First-principles data

We ran PBEsol on CuAgAl2O4 in P-6m2 (1 + 1 superlattice) and found that its ΔH_f is -2.11 eV per atom.

When Al2SSe2 in Cc (-2% biaxial strain in the (010) plane) is calculated with DD-r2SCANH, the calculated band gap E_g is 4.50 eV.

When VAl2 in Cmmm (on the lattice of TiAl2) is calculated with LDA, the near-Fermi-level density of states (DOS, window half-width ≈ 0.2 eV) is 0.791 states/eV per atom.

When CdPb3Se3Te in R3m is calculated with LDA, the atomic volume is 29.6 A^3/atom.

Experimentally, Na2TeO4 (Pbcn) has a volume of 13.22 Å³/atom (diffraction). We ran MACE-MPA-0 (machine-learned potential) on Na2TeO4 (sodium tellurate) in I4/mmm and found that its atomic volume is 13.8 A^3/atom.

When ordered Mo0.25W0.75 in Immm (+2% biaxial strain in the (010) plane) is calculated with EAM (force field), the lowest Γ-point phonon frequency excluding acoustic modes (imaginary reported as negative) is 125.6 1/cm.

When LaRuSn in P4/nmm is calculated with HSE12s, the atomic volume is 25.1 A^3/atom.

In experiments on KCO3 (P21/c), the volume is 15.33 Å³/atom (diffraction). We ran HSE06 on KCO3 (potassium peroxydicarbonate) in R-3c and found that its atomic volume is 18.2 A^3/atom.

We ran PET-MAD-S 1.6 (machine-learned potential) on ordered Cs1.5K0.5AuP in Pm and found that its atomic volume is 33.5 A^3/atom.

When Ta4WNb in P4/mmm is calculated with PBEsol, the single-crystal elastic constant C33 is 314.9 GPa, the single-crystal elastic constant C44 is 60.72 GPa, the intraband plasma frequency ω_p (isotropic average) is 7.426 eV, the basal-plane Drude plasma energy ħω_p is 8.072 eV, the intraband plasma frequency ω_p (E ∥ c) is 5.927 eV and the direction-averaged ρλ is 5.461 10⁻¹⁶ Ω m².

We ran BLYP on Na2LiAg2AuC6 in C2 (remark: doubtful) and found that its electron band mass is 0.43 m_e.

When TiV3C4 in Pm-3m is calculated with RPA@r2SCAN, the mixing enthalpy with respect to Fm-3m TiC and Fm-3m VC is 2.802 meV per atom.

When Cu3AsTe4 in I-42m is calculated with PBEsol, the ΔH_f is 0.01 eV per atom.

We ran HSE06+BSE on CsSr2O6I in R-3 and found that its binding energy E_bind of the lowest momentum-direct exciton is 1.840 eV and its BSE refractive index at 589 nm is 1.841.

When ordered Sc0.25Ga0.25Al0.5N in Cmmm (-0.75% uniaxial strain along [100]) is calculated with r2SCAN (remark: without LO-TO splitting), the ω_max(Γ) is 764 1/cm.

When Hf2GaSi3 in R-3m (on the lattice of Hf2GaAl3) is calculated with v2-sregTM, the near-Fermi-level density of states (DOS, window half-width ≈ 0.2 eV) is 0.578 states/eV per atom.

We ran BEEF-vdW on Y3NiAl4 in Im-3m and found that its calculated band gap E_g is 0.00 eV.

When NTe2O in P-1 is calculated with rVV10, the bulk modulus K is 31 GPa.

We ran r2SCAN on ordered LiNbSe1.5S0.5 in P3m1 (+1.5% uniaxial strain along [11-20]) and found that its atomic volume is 17.8 A^3/atom.

We ran optB88-vdW on Al2S2Se in I4_1md and found that its atomic volume is 24.3 A^3/atom.

We ran HSE12+SOC on Mo3Ta2NbC6 in P-3m1 and found that its calculated band gap E_g is 0.00 eV.

As measured, SrHfO3 (cubic perovskite, Pm-3m) has a band gap of 6.1 eV. When SrHfO3 (strontium hafnate) in Imma is calculated with r2SCAN0, the calculated band gap E_g is 6.82 eV.

When Y4RuCo in I422 is calculated with r2SCAN+rVV10, the near-Fermi-level density of states (DOS, window half-width ≈ 0.2 eV) is 1.042 states/eV per atom.

When NiAuSn in I4/mmm (+0.75% uniaxial strain along [100]) is calculated with rev-vdW-DF2, the calculated band gap E_g is 0.00 eV.